{"formula": "SrLaVO4", "sg": "Cc", "xc": "r²SCAN", "ρ [g cm⁻³]": 6.02, "decomposition energy ΔE_d (compound minus competing phases) [meV/atom]": -14, "energy of cohesion [eV/atom]": 6.33}
{"formula": "GeO2", "sg": "Pnma", "xc": "evGW0 from r2SCAN", "E_g^dir (evGW₀) [eV]": 5.23, "experiment": "GeO2 (rutile, P42/mnm): band gap 4.68 eV (10 K, optical absorption)"}
{"formula": "Ca2Au2O3", "sg": "Cmcm", "xc": "r²SCAN", "ρ [g cm⁻³]": 7.63, "decomposition energy ΔE_d (compound minus competing phases) [meV/atom]": 110, "energy of cohesion [eV/atom]": 4.63}
{"formula": "Ta2MoN5", "sg": "P2/c", "xc": "r²SCAN", "formation enthalpy [eV/atom]": -0.9}
{"formula": "NiCu2GeAs3", "sg": "Pc", "case": "no spin", "xc": "r2SCAN+rVV10", "cell volume per atom [Å3/atom]": 16}
{"formula": "ZrMo2O7", "sg": "Pnna, orthorhombic", "xc": "r2SCAN+rVV10", "ρ [g cm⁻³]": 5.54, "decomposition energy ΔE_d (compound minus competing phases) [meV/atom]": 73, "energy of cohesion [eV/atom]": 6.35, "electronic density of states at the Fermi level N(E_F) [per eV per atom]": 0.23}
{"formula": "MnV2O5", "sg": "C2/c, monoclinic", "xc": "HSE06", "HSE06 mean altermagnetic band splitting [eV]": 0.067}
{"formula": "IrAl3", "sg": "P63/mmc", "xc": "r²SCAN", "cell volume per atom [Å3/atom]": 15}
{"formula": "Mg2BeSi3N6", "sg": "Cc, monoclinic", "xc": "r²SCAN", "shear modulus μ [GPa]": 132, "modulus of elasticity [GPa]": 327}
{"formula": "Ga5RuO4", "sg": "P4/mmm, tetragonal", "xc": "r²SCAN", "total magnetic moment per atom [μB/atom]": 0.0}
{"formula": "TiO2", "sg": "C2/c", "xc": "r²SCAN", "ion-clamped dielectric constant (r²SCAN)": 3.81, "experiment": "TiO2 (rutile, P42/mnm): electronic permittivity 7.37 (weighted mean over directions)"}
{"formula": "CuNiF7", "sg": "P-1", "case": "element: Li", "xc": "r²SCAN", "average binding energy of interstitial Li [eV]": 6.62, "mean lithium intercalation potential [V]": 6.62, "relative volume change on filling with lithium [%]": 7.9, "moles of Li atoms taken up per mole of host formula units": 0.5, "ΔE vs. competing phases (Li-filled host) [meV/atom]": 69}
{"formula": "BaFe4As4", "sg": "Pmm2", "xc": "r²SCAN", "ρ [g cm⁻³]": 5.96, "decomposition energy ΔE_d (compound minus competing phases) [meV/atom]": 107, "energy of cohesion [eV/atom]": 3.90, "electronic density of states at the Fermi level N(E_F) [per eV per atom]": 0.36}
{"formula": "Ni6Ir", "sg": "R-3, rhombohedral", "xc": "r²SCAN", "largest local moment [μ_B]": 0.84, "saturation magnetic polarisation J_s [T]": 0.80, "magnitude of the spin polarisation P at the Fermi energy [%]": 67, "ferromagnetic stabilization energy relative to the lowest competing magnetic order [meV per magnetic atom]": 64}
{"formula": "PON", "sg": "I212121", "case": "(010) surface", "xc": "r²SCAN", "ionization potential [eV]": 8.7}
{"formula": "Hf3Cr3Si3H2", "sg": "Pmmn, orthorhombic", "xc": "r²SCAN", "shear modulus μ [GPa]": 90, "modulus of elasticity [GPa]": 223}